MoBr4 (C2/m), uniaxially strained by +0.8% along [001] by r2SCAN+rVV10 -> largest atomic spin magnetic moment 0.828 Bohr magnetons
CoNb2O6 (P4_2/mnm) by HSE06 -> largest atomic spin magnetic moment 2.708 Bohr magnetons
C14H16Cu2N8S4 (P-1), at 0.5 GPa by LDA -> largest atomic spin magnetic moment 0.413 Bohr magnetons
K2PbMnV2O8 (P-3m1) by LAK -> largest atomic spin magnetic moment 4.509 Bohr magnetons
BiNi2GaO6 (R3), -1.2% biaxial strain parallel to (11-20) by r2SCAN -> largest atomic spin magnetic moment 1.528 Bohr magnetons, strain energy Es 2.467 meV atom⁻¹, mean in-plane stress σ∥ (positive = tensile) -3.147 GPa
EuOs2Fe10 (Immm) by PBE+U -> largest atomic spin magnetic moment 6.690 Bohr magnetons
Mn2RuSn (F-43m), spins up-up-down-down by PBEsol -> largest atomic spin magnetic moment 2.827 Bohr magnetons
CsPrS2 (R-3m) by PBEsol+U (remark: doubtful: the smearing may have much effect on the result) -> largest atomic spin magnetic moment 1.918 Bohr magnetons
PbReF6 (R-3) by HSE06 -> largest atomic spin magnetic moment 2.696 Bohr magnetons
Ca3NiTiO6 (R-3c) by PBEsol -> largest atomic spin magnetic moment 1.453 Bohr magnetons
Ba2LaRuO6 (R-3), uniaxially strained by +1.6% along [1-100] by mBJ -> largest atomic spin magnetic moment 2.116 Bohr magnetons; vs measured: unstrained Ba2LaRuO6 (P-1): ordered moment = 1.96 μB (powder, for Ru, neutron diffraction)
Li3CuF6 (R3) by r2SCAN -> largest atomic spin magnetic moment 1.155 Bohr magnetons